Calculated properties

orthorhombic PdLu2O4 (311) surface (space group Cmce, orthorhombic) / r²SCAN / surface energy per unit area: 1.38 J m⁻²
MgGeAs2 (space group I-42d) / PBEsol / compression modulus: 57 GPa
gamma-indium sesquiselenide / r²SCAN+rVV10 / hole polaron level above the VBM: 0.51 eV / energy gain upon hole self-trapping: 0.082 eV
beta-Zr2N2S / HSE06 / magnetic moment: 0.00 μB per atom
cubic Pd16N (space group Im-3m, cubic) / r²SCAN / enthalpy of formation: 0.08 eV per atom
Sr2Au17 (space group R-3m) / r²SCAN+rVV10 / magnetic moment: 0.00 μB per atom
SrNd2O4 (space group Pnma) / r²SCAN / ρ: 6.56 g cm⁻³ / E_hull (compound itself excluded from the hull): 25 meV/atom
hexagonal Ni3Co3NdGe4 (space group P-6m2, hexagonal), ISPIN = 1 / r²SCAN (remark: 4f levels left out) / calculated band gap Eg: 0.00 eV
Heusler SnPd2Dy / r²SCAN / volume: 19.1 Å3/atom [measured: volume = 18.97 Å³/atom (diffraction)]
monoclinic Pb2Te3 (110) surface (space group C2/c, monoclinic) / r²SCAN+rVV10 (remark: perhaps lowered by a distortion) / surface energy per unit area: 0.38 J m⁻²
tetragonal NiZr5Sb9 (130) surface (space group P4/n, tetragonal), ISPIN = 1 / r²SCAN / surface energy per unit area: 0.94 J m⁻²
orthorhombic Nb5Ta7 (201) surface (space group Cmmm, orthorhombic) / r²SCAN / non-dissociative H2O adsorption energy with the r2SCAN functional: -0.78 eV